Simulation summary

| crystal | space group | system | method | calculated smallest direct gap [eV] | experiment |
|---|---|---|---|---|---|
| MgCdCl4 | - | sheet, +1% uniaxial strain in its plane, at right angles to a shortest lattice vector | DFT-HSE06 | 5.869 | - |
| wurtzite GaN | P63mc | +1.5% shear strain between [1-100] and [0001] | HSE06@PBE | 3.178 | unstrained GaN (P63mc): band gap 3.39 eV (300 K) |
| CuPt-ordered AlAs<sub>2</sub>Ga | - | - | HSE06@PBE | 1.627 | - |
| orthorhombic potassium gold sulfide KAuS<sub>5</sub> | Ibam | +3.6% [010]/[001] shear strain | HSE06@PBE | 2.701 | - |
| GeSe | - | nanosheet, strained +3% along both in-plane axes | DFT-PBEsol | 1.137 | - |
| trigonal gallium aluminum phosphide GaAl<sub>2</sub>P<sub>3</sub> | P3m1 | with the lattice vectors of GaAl<sub>2</sub>As<sub>3</sub> | GW (G₀W₀@PBE) | 2.174 | - |
| O<sub>2</sub>Ti-II | - | -1% (001) biaxial strain | GFN1-xTB (tight binding) | 1.995 | unstrained O2Ti (anatase, I41/amd): smallest direct gap 3.98 eV (experiment quoted from earlier work) |
| WMo3O12 | Pm | +2.4% biaxial strain in the (001) plane | PBE0@PBE | 4.972 | - |
| tetragonal lithium strontium nitride Li<sub>4</sub>SrN<sub>2</sub> | I4<sub>1</sub>/amd | under biaxial strain of -1.5% in the (001) plane, other dimensions fixed | DFT-r2SCAN | 1.707 | - |
| rhombohedral barium strontium titanium oxide BaSrTi<sub>2</sub>O<sub>6</sub> | R3m | +1% (0001) biaxial strain | r²SCANh | 3.404 | BaSrTi2O6 (alloy, Pm-3m): smallest direct gap 3.96 eV (film, optical transmittance) |
| orthorhombic tantalum niobium oxide TaNbO<sub>5</sub> | Immm | 3 GPa | DFT-HSE06 | 3.439 | - |
| tetragonal magnesium zinc telluride MgZnTe<sub>2</sub> | P-4m2 | - | r²SCAN0 | 3.501 | - |
| cubic TeZn | - | 2 GPa | HSE06@PBE | 2.128 | TeZn (F-43m) at ambient pressure: band gap 2.26 eV (bulk) |
| InGa4P5 | Imm2 | +1.5% uniaxial strain along [100] | PBE0@PBE | 2.562 | - |
| monoclinic Cd<sub>2</sub>Hg<sub>3</sub>S<sub>3</sub>Te<sub>3</sub>Zn | Cm | -1% (001) biaxial strain | PBE0 | 0.779 | - |
| S<sub>3</sub>Se<sub>3</sub>Sn<sub>2</sub>Ti | - | nanosheet, uniaxially strained by +1% along a shortest lattice vector, transverse dimensions unchanged | DFT-HSE06 | 1.346 | - |
| orthorhombic GeO<sub>8</sub>Si<sub>3</sub> | Fmm2 | - | DFT-PBE | 4.426 | - |
| orthorhombic lead zirconium titanium oxide Pb<sub>2</sub>ZrTiO<sub>6</sub> | Pmm2 | - | DFT-HSE06 | 3.696 | - |
| GeSi7 | I-42m | - | DFT-PBE | 0.705 | - |
| monoclinic magnesium lanthanum niobium oxide Mg<sub>2</sub>LaNbO<sub>6</sub> | C2/m | - | HSE06@PBE | 4.843 | - |
| BaAgAs | P63/mmc | on the lattice of SrAgAs | DFT-PBE | 0.218 | - |
| trigonal tin hafnium sulfide Sn<sub>2</sub>HfS<sub>6</sub> | P-3m1 | under biaxial strain of -3% in the (0001) plane, other dimensions fixed | GLLB-SC | 2.393 | - |
| SnSi7C8 | Pm | - | DFT (LDA) | 1.553 | - |
| Mg3Pb3Zn2S8 | C2/m | - | DFT (LDA) | 1.254 | - |